First-principles data

MgCdCaO₃ in C2/m; PBEsol+D3(BJ); electron effective mass 0.32 electron masses
SnSi5C6 in Cm, Al substituting for Sn, 1 in 4; DFT (PBEsol); substitution energy -1.4 eV
HfZr₂TiO₈ in Cmm2; PET-OMat-S (machine-learned potential); volume 12 Å³ per atom
(11-20)-oriented MgHgSe₂ surface in R3m, film thickness 4.3 Å; DFT (PBEsol); theoretical smallest direct gap 1.966 eV
(0001)-oriented rhombohedral In₂O₃ surface, film thickness 7.4 Å; DFT (PBE); ionization energy 6.5 eV; vs experiment: In2O3 (Ia-3): ionisation energy 8.15 eV
NbSe₂, Bi replacing Nb in a sheet, 14.3% Bi-doped; DFT (PBE); height between the outermost atoms 3.419 Å; mean distance from the doped site to its 6 nearest neighbours 2.897 Å; change in area per atom 5.387 %
GaAlSb₂ in R3m, Zn replacing Ga, 14.3% Zn-doped; DFT-LDA; theoretical widest gap near the Fermi level 0.480 eV; theoretical gap between filled and empty levels 0.000 eV
ThAl2 in Fd-3m, Ge substituting for Al, 1 in 16; PET-OMat-S (machine-learned potential); substitution energy 0.0 eV
ilmenite NiTiO3 in R-3, (0001) surface, 13.8 Å film; PBEsol+U; electron affinity 6.6 eV
3R-MoSe₂, 2D sheet, 5 layers thick; optB88-vdW; theoretical smallest direct gap 1.239 eV; vs experiment: bulk MoSe2 (P63/mmc): smallest direct gap 1.54 eV (spectroscopic ellipsometry)
ScIn₂Cu₃O₆ in C2/m; DFT-LDA; electron effective mass 0.62 electron masses
VOCl, Se replacing Cl in a sheet, 12.5% Se-doped; DFT (PBEsol); density of states within about 0.4 eV of the Fermi level 0.702 states/eV per atom; spin polarisation near the Fermi level 94.43 %; net spin moment of the cell 15 μB; largest spin moment on one atom 1.799 μB
(100)-oriented B₂AlN₃ surface in I-4m2, film thickness 6.8 Å; PBE0@PBE; theoretical smallest direct gap 3.572 eV
gamma-InSe in R3m, sheet, 2 layers; r2SCAN+D3(BJ); electron affinity 4.5 eV; vs experiment: InSe (layered, R3m): electron affinity 4.45 eV (few layers)
(100)-oriented BaFe₂OS₂ surface in Pmmn, film thickness 3.8 Å; DFT (PBEsol); surface energy 0.5 J/m²
(100)-oriented CoB surface in Pnma, film thickness 12.9 Å; BLYP; work function 4.2 eV
ScAl₃N₄ in Cm; DFT (PBE); theoretical smallest direct gap 3.686 eV
TiNbO4 in F222; DFT (PBE) (remark: doubtful); density of states within about 0.4 eV of the Fermi level 0.492 states/eV per atom; spin polarisation near the Fermi level 46.56 %
(100)-oriented GaAl₂P₃ surface in Imm2, film thickness 7.7 Å; WC; ionization energy 5.7 eV
NaScNCl in R3m, neutral Sc-on-Na antisite, 52-atom cell; DFT (PBEsol); net spin moment of the cell 2 μB; largest spin moment on one atom 0.298 μB
CuAu-ordered InGaP₂ in P-4m2; MACE-MPA-0 (machine-learned potential); bulk modulus 74 GPa
(100)-oriented NbMo surface in Cmmm, film thickness 11.3 Å; DFT (PBE); mean distance to the nearest neighbour 2.713 Å; distance between the film's outermost nuclei 9.618 Å; shortest distance between two atoms 2.636 Å
Co₂CuAg in Pmm2; EAM (force field); energy of mixing from CoAg and CoCu in the P-6m2 structure 29.15 meV/atom
Mg₃Pr in Fm-3m; DFT (PBE) (remark: not the ground state); shear modulus (Hill average) 27.44 GPa; Young's modulus (Hill average) 66.83 GPa; elastic constant C11 61.19 GPa; elastic constant C12 28.61 GPa; elastic constant C44 38.91 GPa; largest spin moment on one atom 2.107 μB
Zr₃CN₂ in P-3m1, Cl replacing N, 1 out of 8; DFT (PBEsol); lattice constant a 3.293 Å; lattice constant c 8.031 Å; mean distance from the doped site to its 6 nearest neighbours 2.512 Å; change in volume per atom 3.701 %
(010)-oriented TiTaAl₄ surface in Amm2, film thickness 7.9 Å; SevenNet-l3i5 (machine-learned potential); surface energy 1.8 J/m²
CuPt-ordered Ga2PAs in R3m, (11-20) surface, 7.8 Å film; DFT (PBEsol); ionization energy 5.2 eV
(100)-oriented InGaPAs surface in Pmn2₁, film thickness 4.1 Å; HSE06@PBE; theoretical smallest direct gap 2.437 eV
(100)-oriented AgCu₂Al₃O₆ surface in C2/m, film thickness 6.5 Å; DFT (PBEsol); theoretical band gap 0.3 eV
(110)-oriented TaP surface in I4₁md, film thickness 8.3 Å; HSEsol (remark: doubtful: the step to a band edge, which was taken from another method's bands, may not hold here); electron affinity 4.0 eV
NaCuO₂ in C2/m; MACE-MPA-0 (machine-learned potential); formation energy -1.1 eV per atom
Sc₂OSSe in P6₃mc; DFT-LDA; theoretical band gap 0.3 eV